DFT results

According to DFT (PBEsol), Sr4Fe4O11 [Cmmm, orthorhombic] (uniaxial strain ∥ [001]: -3%) has an average volume per atom of 11.4 Å³/atom. Measurements on unstrained Sr4Fe4O11 (Cmmm) find a volume of 12.17 Å³/atom (diffraction).
According to MACE-MPA-0 (machine-learned potential), NbSi6C7 [R3m, rhombohedral] has a C44 of 108.9 GPa, a Poisson's ratio from the Hill-averaged bulk and shear moduli of 0.239, a polycrystalline longitudinal sound velocity of 10.10 km/s, a transverse sound velocity v_t of the polycrystalline aggregate of 5.915 km/s and a θ_D from the mean sound velocity of 874.3 K.